* HfSi$_{2}$ (#11): vdW-DF2 average volume per atom 17.6 Å³ per atom [experiment: HfSi2 (Cmcm): volume 16.23 Å³/atom (diffraction)]
* Sc$_{5}$InN$_{6}$ (#47), neutral point defect $\mathrm{N_{i}}$, supercell size: 48 atoms: GGA-PBEsol total magnetic moment per cell 1 μB, highest spin magnetic moment among all atomic sites 0.167 μB
* InGaF$_{6}$ (#148), point defect $\mathrm{Cd_{In}}$, 1 out of 4: r2SCAN meta-GGA (remark: doubtful) unit-cell parameter a 5.094 angstrom, unit-cell parameter c 13.87 angstrom, relative change in volume per atom 0.037 %
* Y$_{2}$S$_{3}$ (#62), point defect $\mathrm{As_{S}}$ (5-fold site), dopant: As, 8.33%: r2SCAN+D3(BJ)-ATM total magnetic moment per cell 1 μB, highest spin magnetic moment among all atomic sites 0.470 μB
* Sc$_{6}$GeS$_{5}$ (#12): HISS calculated band-gap energy 0.00 eV
* In$_{6}$Ga$_{2}$As$_{7}$Sb (#8), point defect $\mathrm{Ge_{In}}$ (site 2 of 6), 1 out of 18: MACE-MPA-0 (machine-learned potential) energy of substitution 0.96 eV
* La2S3 (C2/m), (010) surface, 18.9 Å film: HISS ionization potential 5.88 eV
* TiNi9Sb2 (P4/mmm), neutral Ti vacancy, 48-atom cell, from the pure elements: DFT-LDA (remark: doubtful: it includes the strain energy of another functional's geometry) defect formation enthalpy ΔH$_{f}$ 3.93 eV
* Hf3Rh2NiGa3 (P31m), neutral Ga-on-Hf antisite, 27-atom cell: rev-vdW-DF2 average DOS within approximately ±0.4 eV of the Fermi level 0.496 states/eV per atom
* LaPdHg (#157), point defect $\mathrm{Zn_{Pd}}$ (next to 6 Hg and 3 La), 1 out of 9: AM05 average DOS within approximately ±0.4 eV of the Fermi level 0.687 states/eV per atom
* (0 0 1)-oriented YCo$_{2}$In surface (#51), 21.2 Å thin film: r2SCAN meta-GGA (remark: doubtful) surface energy per unit area 0.87 J/m^2
* TlGaF$_{6}$ (#148), point defect $\mathrm{Ge_{Tl}}$, 1 out of 4: HSE06 hybrid DFT (remark: doubtful: it includes the strain energy of another functional's geometry) energy of substitution -1.37 eV
* Mg5STe3Se (Cm): HSE06 hybrid DFT calculated band-gap energy 2.75 eV
* Zr$_{2}$Cu$_{2}$SiGeAs$_{2}$ (#115): r2SCAN meta-GGA mass per unit volume 7.080 g cm⁻³, nearest-neighbor distance averaged over all atoms 2.598 angstrom, avg. distance from Ge to its 8 NNs 2.722 angstrom, avg. distance from Si to its 8 NNs 2.722 angstrom
* HfTaNb$_{2}$C$_{4}$ (#160): r2SCAN meta-GGA unit-cell parameter a 3.191 angstrom, unit-cell parameter c 31.27 angstrom
* (1 0 0)-oriented MgNi$_{6}$In$_{5}$ surface (#12), 19.6 Å thin film: HSE06 hybrid DFT workfunction 4.57 eV